Computed values

compound  space group  case  functional  result  experiment
BCuMg2Ni5  I4/mmm  -  r2SCAN meta-GGA  density 6.76 g/cm³; energy above competing phases 30 meV/atom; cohesive energy 4.28 eV/atom; states at Fermi level 0.17 per eV per atom  -
triclinic Ba<sub>2</sub>Gd<sub>3</sub>H<sub>13</sub> (barium gadolinium hydride)  P1  -  DFT (PBE)  net moment 0.39 μB per atom  -
orthorhombic ReNF  Pmn2<sub>1</sub>  spin-restricted  r2SCAN meta-GGA  volume 11.7 Å³ per atom  -
monoclinic Ba<sub>3</sub>Se<sub>4</sub>I<sub>2</sub>  C2/c  -  HSE06 hybrid DFT  calculated least direct gap 2.71 eV  -
tetragonal CrZrF<sub>6</sub> (chromium zirconium fluoride)  I4/mmm  -  r²SCAN+rVV10  density 3.10 g/cm³; energy above competing phases 95 meV/atom; cohesive energy 5.39 eV/atom  -
monoclinic NaVS<sub>2</sub> (sodium vanadium sulfide)  Cm  -  HSE06 hybrid DFT  calculated band gap 1.70 eV  -
orthorhombic LiMn<sub>5</sub>Au<sub>3</sub> intermetallic  Amm2  -  r2SCAN meta-GGA  density 10.33 g/cm³; cohesive energy 3.45 eV/atom; states at Fermi level 0.225 per eV per atom  -
cinnabar-type HgTe  -  -  DFT (PBE)  calculated least direct gap 0.76 eV  HgTe (F-43m): band gap 0 eV (a semimetal, at an unstated temperature)
RbV3O6  P21/c  -  r²SCAN+U  density 3.66 g/cm³; energy above competing phases 56 meV/atom  -
hexagonal NbMnSi (niobium manganese silicide)  P-62m  -  r2SCAN meta-GGA  energy of formation -0.60 eV per atom  -
hexagonal Ba<sub>3</sub>MnFe<sub>2</sub>O<sub>9</sub> (barium manganese iron oxide)  P6<sub>3</sub>mc  -  HSE06 hybrid DFT  density 6.32 g/cm³  -
trigonal In<sub>2</sub>BiPo<sub>2</sub>  P-3m1  -  HSE06 hybrid DFT  calculated band gap 0.00 eV  -
hexagonal La<sub>2</sub>Cu<sub>2</sub>I (lanthanum copper iodide)  P-6m2  -  DFT (PBE)  net moment 0.00 μB per atom  -
ordered Rb0.5K1.5S  R3m, No. 160  -  r2SCAN meta-GGA  energy of formation -1.24 eV per atom  -
CeP2Ru2  I4/mmm  -  r2SCAN meta-GGA  energy of formation -1.11 eV per atom  -
tetragonal Li<sub>2</sub>CuVS<sub>4</sub> (lithium copper vanadium sulfide)  I-4  -  DD-RSH-CAM with spin-orbit coupling  calculated excess of the least direct gap over the band gap by DD-RSH-CAM 0.35 eV  -
TiO<sub>2</sub>(B)  -  -  r²SCAN+rVV10  bulk modulus 203 GPa  TiO2 (phase not stated): bulk modulus 208 GPa
orthorhombic EuDyCuS<sub>3</sub> (europium dysprosium copper sulfide)  Pnma  -  r2SCAN meta-GGA  volume 21.2 Å³ per atom  -
orthorhombic Na<sub>3</sub>NiO<sub>4</sub> (sodium nickel oxide)  Pmn2<sub>1</sub>  -  r2SCAN meta-GGA  energy of formation -1.18 eV per atom  -
tetragonal SrSnS<sub>2</sub> (strontium tin sulfide)  P4<sub>1</sub>2<sub>1</sub>2  -  r²SCAN+rVV10  net moment 0.00 μB per atom  -
double perovskite Ba2CoWO6  -  -  r²SCAN+U  density 7.59 g/cm³; energy above competing phases -44 meV/atom  -
triclinic Rb<sub>3</sub>Fe<sub>4</sub>(PO<sub>4</sub>)<sub>4</sub>  P1  -  r2SCAN meta-GGA  density 3.28 g/cm³; energy above competing phases 41 meV/atom; cohesive energy 5.11 eV/atom; states at Fermi level 0.55 per eV per atom  -
trigonal CaMg<sub>2</sub>Sb<sub>2</sub> (calcium magnesium antimonide)  P-3m1  -  diffusion Monte Carlo on cohesion (with LDA's fixed nodes)  cohesive energy by diffusion Monte Carlo 2.89 eV per atom  -
ilmenite AgSbO<sub>3</sub>  -  -  r2SCAN meta-GGA  electronic permittivity by r2SCAN 4.31  -